How well do first-principles methods describe Ca2Sb2S5 (P21/c)?

Density. Measurements give 3.52 g/cm³ (X-ray density, X-ray diffraction). Calculations give 3.56 g/cm³ with r2SCAN+rVV10.

Volume. Experiment gives 25.33 Å³/atom (diffraction). Calculations give 25.11 Å³/atom with r2SCAN+rVV10.